Computed values

rubidium tellurite in P321, +0.75% biaxial strain parallel to (0001); HSE; mean atomic volume 24 Å³/atom [experiment: unstrained Rb2TeO3 (C2/m): volume = 22.73 Å³/atom (diffraction)]
Au1 Cu1 Ga2 O4 in P6̄m2, lattice fixed to that of AgCuGa₂O₄; MACE-MPA-0 (machine-learned potential); minimum optical phonon frequency ω_min at the Γ point (imaginary modes negative) 46.33 1/cm
Mo3 Pt2 Ta3 in R32; OFR2; formation energy -0.3 eV atom⁻¹
Cu1 Mo2 in I4/mmm, lattice fixed to that of Mo₂Al; r²SCAN; in-plane ρ0 × λ (⊥ c) 6.848 10⁻¹⁶ Ω m²; ρλ along the c-axis 11.11 10⁻¹⁶ Ω m²